Calculated properties

compound, symmetry, system, method, remark, result, measured
ordered In0.5Ga0.5P0.5As0.5, "P-4m2, tetragonal", "P(As)⁰ defect, 32-atom supercell", DSH, -, calculated largest energy gap near the Fermi level 1.347 eV; calculated highest occupied to lowest unoccupied eigenvalue gap 1.347 eV, -
In3Al3P5Sb, "Pm, monoclinic", "Sn(Al) defect (site 3 of 3), substituted fraction x = 1/6", hybrid DFT (HSE06), doubtful, calculated largest energy gap near the Fermi level 0.454 eV, -
Ga4Al3Sb7, R3, "neutral Al-on-Sb antisite (next to 1 Al and 3 Ga), 28-atom cell", DFT (r2SCAN), -, calculated largest energy gap near the Fermi level 0.774 eV; calculated highest occupied to lowest unoccupied eigenvalue gap 0.000 eV, -
1T-titanium disulphide, "P-3m1, trigonal", -, HISS, -, calculated largest energy gap near the Fermi level 0.983 eV; calculated highest occupied to lowest unoccupied eigenvalue gap 0.983 eV, "band gap 0.2 eV (approximate, degenerate semiconductor)"
CdAl2Te4, "P-42m, tetragonal", -, RS-DDH, -, calculated largest energy gap near the Fermi level 2.331 eV; calculated highest occupied to lowest unoccupied eigenvalue gap 2.331 eV, -
beta-BeH2O2, -, "Se(O) defect (site 2 of 2), substituted fraction x = 1/16", DFT (PBEsol), -, calculated largest energy gap near the Fermi level 3.812 eV; calculated highest occupied to lowest unoccupied eigenvalue gap 3.812 eV, -
ordered Mg0.25Cd0.5Zn0.25O, "Cm, monoclinic", "N(O) defect (site 6 of 8), 6.25% N doping", hybrid DFT (HSE06), -, calculated largest energy gap near the Fermi level 1.778 eV; calculated highest occupied to lowest unoccupied eigenvalue gap 1.778 eV; net spin magnetisation per cell 1 μ_B; highest spin moment of any atom 0.679 μ_B, -
SiN2, Pa-3, "Zn substituting for Si, 1 in 16", DFT (LDA), "doubtful: the moment doesn't fit the electron count, so bands are partly filled on this k-mesh", calculated largest energy gap near the Fermi level 4.504 eV; calculated highest occupied to lowest unoccupied eigenvalue gap 0.000 eV, -
RbCdZrF7, "Cmcm, orthorhombic", "Bi(Cd) defect, substituted fraction x = 1/4", DFT (r2SCAN), -, calculated largest energy gap near the Fermi level 3.960 eV; calculated highest occupied to lowest unoccupied eigenvalue gap 1.510 eV, -
ordered In0.5Al0.5P0.5As0.5, "P-4m2, tetragonal", -, hybrid DFT (HSE06), -, calculated largest energy gap near the Fermi level 2.033 eV; calculated highest occupied to lowest unoccupied eigenvalue gap 2.033 eV, -
AlB2N2P, "I-4m2, tetragonal", "Sn(Al) defect, 20% Sn doping", hybrid DFT (HSE06), -, calculated largest energy gap near the Fermi level 1.547 eV; calculated highest occupied to lowest unoccupied eigenvalue gap 0.000 eV, -
CuTiO3, P-1, "neutral Ti vacancy, 30-atom cell", HSE12s, doubtful, calculated largest energy gap near the Fermi level 1.578 eV, -
KBiSSe, R3m, "neutral Se-on-S antisite, 28-atom cell", DD-RSH-CAM, -, calculated largest energy gap near the Fermi level 2.019 eV; calculated highest occupied to lowest unoccupied eigenvalue gap 2.019 eV, -
ordered In0.6Ga0.4N, "Cm, monoclinic", "N(i)⁰ defect, 30-atom supercell", HSE12s, "doubtful: the moment doesn't fit the electron count, so bands are partly filled on this k-mesh", calculated largest energy gap near the Fermi level 0.745 eV; calculated highest occupied to lowest unoccupied eigenvalue gap 0.000 eV; net spin magnetisation per cell 1.5 μ_B; highest spin moment of any atom 0.510 μ_B, -
BaSrAgSb, "F-43m, cubic", "Ge(Sb) defect, substituted fraction x = 1/8", DFT (r2SCAN), -, calculated largest energy gap near the Fermi level 0.277 eV; calculated highest occupied to lowest unoccupied eigenvalue gap 0.000 eV, -
MgCd2SSe2, "Immm, orthorhombic", -, hybrid DFT (HSE06), -, calculated largest energy gap near the Fermi level 1.095 eV; calculated highest occupied to lowest unoccupied eigenvalue gap 1.095 eV, -
PbGeP2O8, "C2/c, monoclinic", -, r²SCAN+rVV10, -, calculated largest energy gap near the Fermi level 4.853 eV; calculated highest occupied to lowest unoccupied eigenvalue gap 4.853 eV, -
Sb2AsS2, "C2/m, monoclinic", "Ir(Sb) defect (5-fold site), substituted fraction x = 1/12", GW (G0W0 from r²SCAN), -, calculated largest energy gap near the Fermi level 0.740 eV; calculated highest occupied to lowest unoccupied eigenvalue gap 0.740 eV, -
Pb5CdS6, P-3m1, "In substituting for Cd, 1 in 4", hybrid DFT (HSE06), -, calculated largest energy gap near the Fermi level 0.753 eV; calculated highest occupied to lowest unoccupied eigenvalue gap 0.000 eV, -
kesterite CZGeS, "I-4, tetragonal", -, DFT (r2SCAN), -, calculated largest energy gap near the Fermi level 1.035 eV; calculated highest occupied to lowest unoccupied eigenvalue gap 1.035 eV, "band gap 2.25 eV (single crystal, spectroscopic ellipsometry at room temperature)"
GST-124 (GeSb2Te4), "R3m, rhombohedral", "antimony-site vanadium (site 2 of 2), substituted fraction x = 1/8", hybrid DFT (HSE06), "doubtful: the moment doesn't fit the electron count, so bands are partly filled on this k-mesh", calculated largest energy gap near the Fermi level 0.370 eV; calculated highest occupied to lowest unoccupied eigenvalue gap 0.000 eV; net spin magnetisation per cell 2.5 μ_B; highest spin moment of any atom 2.698 μ_B, -
Ga6N5P, "R3, rhombohedral", -, DFT (PBEsol), -, calculated largest energy gap near the Fermi level 1.144 eV; calculated highest occupied to lowest unoccupied eigenvalue gap 1.144 eV, -
caesium hexachloroantimonate (CsSbCl6), "R-3, rhombohedral", "Va(Cl)⁰ defect, 32-atom supercell", hybrid DFT (HSE06), -, calculated largest energy gap near the Fermi level 1.917 eV; calculated highest occupied to lowest unoccupied eigenvalue gap 1.276 eV; net spin magnetisation per cell 1 μ_B; highest spin moment of any atom 0.270 μ_B, -
ordered In0.8Ga0.2P0.2As0.8, "Cm, monoclinic", -, B1WC, -, calculated largest energy gap near the Fermi level 0.357 eV; calculated highest occupied to lowest unoccupied eigenvalue gap 0.357 eV, -
Ba2RuInO6, Fm-3m, -, B1WC, not the ground state, calculated largest energy gap near the Fermi level 2.038 eV; calculated highest occupied to lowest unoccupied eigenvalue gap 2.038 eV; highest spin moment of any atom 2.027 μ_B, -
cubic pyrochlore calcium pyroniobate, -, "Na(Ca) defect, substituted fraction x = 1/8", hybrid DFT (HSE06), -, calculated largest energy gap near the Fermi level 2.173 eV; calculated highest occupied to lowest unoccupied eigenvalue gap 1.042 eV; net spin magnetisation per cell 1 μ_B; highest spin moment of any atom 0.465 μ_B, undoped Ca2Nb2O7 (phase not stated): band gap 4.3 eV (powder)
Ag2MnGeS4, "I-4, tetragonal", -, PBE0, -, calculated largest energy gap near the Fermi level 2.997 eV; calculated highest occupied to lowest unoccupied eigenvalue gap 2.997 eV; highest spin moment of any atom 4.418 μ_B, -
TlAu3O6, "C2/m, monoclinic", "He(i)⁰ defect, 30-atom supercell", DD-r²SCANH, -, calculated largest energy gap near the Fermi level 2.494 eV; calculated highest occupied to lowest unoccupied eigenvalue gap 2.494 eV, -
akimotoite (magnesium metasilicate), "R-3, rhombohedral", "Te(Si) defect, substituted fraction x = 1/8", hybrid DFT (HSE06), -, calculated largest energy gap near the Fermi level 4.662 eV; calculated highest occupied to lowest unoccupied eigenvalue gap 4.662 eV, "undoped MgSiO3 (enstatite, Pbca): band gap 8.8 eV (300 K, normal-incidence specular reflectance)"
ordered In0.8Ga0.2P0.4As0.6, "P1, triclinic", "N(P) defect (next to 1 Ga and 3 In), substituted fraction x = 1/6", RS-DDH, -, calculated largest energy gap near the Fermi level 0.220 eV; calculated highest occupied to lowest unoccupied eigenvalue gap 0.220 eV, -
SnGe2STe2, P3m1, "Al substituting for Ge (next to 3 S and 3 Te), 1 in 8", DFT (r2SCAN), -, calculated largest energy gap near the Fermi level 0.582 eV; calculated highest occupied to lowest unoccupied eigenvalue gap 0.000 eV, -
PbTi3O7, P21/m, -, HISS, -, calculated largest energy gap near the Fermi level 3.985 eV; calculated highest occupied to lowest unoccupied eigenvalue gap 3.985 eV, -